Simulation summary

PBE predicts that tetragonal WSiAs (space group P4/nmm) (remark: without LO-TO splitting) has a top zone-centre optical mode of 437 1/cm.
In the lab, BeAu (P213) shows a volume of 12.71 Å³/atom (diffraction). PBE predicts that cubic BeAu (space group Pm-3m) has a mean atomic volume of 13 Å^3/atom.